DFT-HSE06 gives K₂AgRhH₆ (space group P3̄m1, trigonal) (with the lattice vectors of Rb₂AgRhH₆) (remark: without LO-TO splitting) a top zone-centre optical mode of 1854 cm^-1.
DFT-r2SCAN predicts that Cs₄KCuO₂Te (space group P4/mmm, tetragonal) (with the lattice vectors of Cs₄KCuO₂Se) (remark: without LO-TO splitting) has a top zone-centre optical mode of 626 cm^-1.
SevenNet-l3i5 (machine-learned potential) predicts that Y2TiIn2 (space group Immm) (remark: without LO-TO splitting) has a top zone-centre optical mode of 172 cm^-1.
DFT-PBEsol gives TaMoCoPt (space group Pmmm, orthorhombic) (remark: without LO-TO splitting) a top zone-centre optical mode of 250 cm^-1.
DFT-PBEsol predicts that Ti₂Pt₂NiCuAl₂ (space group P4̄m2, tetragonal) (remark: without LO-TO splitting) has a top zone-centre optical mode of 334 cm^-1.
DFT-r2SCAN predicts that ordered AlP₀.₂₅As₀.₂₅Sb₀.₅ (space group P3m1, trigonal) (remark: without LO-TO splitting) has a top zone-centre optical mode of 427 cm^-1.
DFT-r2SCAN predicts that Hf4Cr (space group I4/m) (on the lattice of Hf4W) (remark: without LO-TO splitting) has a top zone-centre optical mode of 221 cm^-1.
DFT-PBEsol gives MnAl₃ (space group Pm3̄m, cubic) (pressure: 12 GPa) (remark: without LO-TO splitting) a top zone-centre optical mode of 438 cm^-1.
PET-OMat-S (machine-learned potential) gives CoCuAl₂ (space group P4/mmm, tetragonal) (remark: without LO-TO splitting) a top zone-centre optical mode of 348 cm^-1.
DFT-PBEsol predicts that ordered Zn₀.₅Cd₀.₅SnPAs (space group C2, monoclinic) (remark: without LO-TO splitting) has a top zone-centre optical mode of 322 cm^-1.
DFT-PBEsol gives tetragonal scheelite BVO (space group I4₁/a, tetragonal) ((110)-plane biaxial strain: -3%) (remark: without LO-TO splitting) a top zone-centre optical mode of 824 cm^-1. Measurements on unstrained BiVO4 (monoclinic scheelite (clinobisvanite), C2/c) find a highest zone-centre phonon of 826 cm⁻¹ (powder, Raman spectroscopy).
DFT-r2SCAN predicts that Cs₂AgCl₇ (space group I4/mmm, tetragonal) (+1.6% [001] uniaxial strain) (remark: without LO-TO splitting) has a top zone-centre optical mode of 353 cm^-1.
PBEsol+D3(BJ) gives Na₂AgCl₃ (space group Immm, orthorhombic) (remark: without LO-TO splitting) a top zone-centre optical mode of 227 cm^-1.
DFT-r2SCAN predicts that wurtzite-stannite copper zinc silicon sulfide (pressure: 10 GPa) (remark: without LO-TO splitting) has a top zone-centre optical mode of 572 cm^-1.
DFT-r2SCAN gives CdZn2In2O6 (space group R3m) (at 5 GPa) (remark: without LO-TO splitting) a top zone-centre optical mode of 709 cm^-1.
DFT-PBEsol predicts that BiGaF₆ (space group R3̄, rhombohedral) ((112̄0)-plane biaxial strain: +1%) (remark: without LO-TO splitting) has a top zone-centre optical mode of 573 cm^-1.
DFT-r2SCAN predicts that CoV (space group Pm3̄m, cubic) (remark: without LO-TO splitting) has a top zone-centre optical mode of 236 cm^-1.
DFT-r2SCAN gives CsRbHCl (space group R3m, rhombohedral) ((0001)-plane biaxial strain: +0.8%) (remark: without LO-TO splitting) a top zone-centre optical mode of 549 cm^-1.
DFT-HSE06 predicts that MoRh₂ (space group Immm, orthorhombic) (remark: without LO-TO splitting) has a top zone-centre optical mode of 223 cm^-1.
SevenNet-l3i5 (machine-learned potential) gives TiAl2Si (space group I4/mmm) (on the lattice of ZrAl2Si) (remark: without LO-TO splitting) a top zone-centre optical mode of 288 cm^-1.
DFT-r2SCAN gives CoPt₈ (space group I4/mmm, tetragonal) (remark: without LO-TO splitting) a top zone-centre optical mode of 187 cm^-1.
DFT-PBEsol gives InGaS₃ (space group P6₃/mmc, hexagonal) (remark: without LO-TO splitting) a top zone-centre optical mode of 369 cm^-1.
DFT-PBEsol gives Co₂PtPdSi₂ (space group P4mm, tetragonal) (remark: without LO-TO splitting) a top zone-centre optical mode of 436 cm^-1.
DFT-PBEsol predicts that YScAs₂ (space group R3̄m, rhombohedral) (remark: without LO-TO splitting) has a top zone-centre optical mode of 262 cm^-1.
HISS predicts that MoGe (space group P2₁3, cubic) (remark: without LO-TO splitting) has a top zone-centre optical mode of 324 cm^-1.
PET-OMat-S (machine-learned potential) predicts that RhAu (space group I41/amd) (remark: without LO-TO splitting) has a top zone-centre optical mode of 186 cm^-1.
DFT-r2SCAN gives La₂PdCuGe₂ (space group P6̄m2, hexagonal) (remark: without LO-TO splitting) a top zone-centre optical mode of 227 cm^-1.
DFT-PBEsol predicts that NaLi₂BrI₂ (space group I4/mmm, tetragonal) (pressure: 3 GPa) (remark: without LO-TO splitting) has a top zone-centre optical mode of 223 cm^-1.
PET-MAD-S 1.6 (machine-learned potential) predicts that Cu₂GeO₂ (space group C2/c, monoclinic) (remark: without LO-TO splitting) has a top zone-centre optical mode of 596 cm^-1.
DFT-r2SCAN gives BeMg₃S₄ (space group I4̄2m, tetragonal) (remark: without LO-TO splitting) a top zone-centre optical mode of 489 cm^-1.
DFT-PBEsol predicts that LaAu₂AgAl₂ (space group P3̄m1, trigonal) (remark: without LO-TO splitting) has a top zone-centre optical mode of 271 cm^-1.
DFT-PBEsol predicts that silver(I) arsenate (space group P4̄3n, cubic) (+3% biaxial strain in (001), no Poisson relaxation) (remark: without LO-TO splitting) has a top zone-centre optical mode of 711 cm^-1.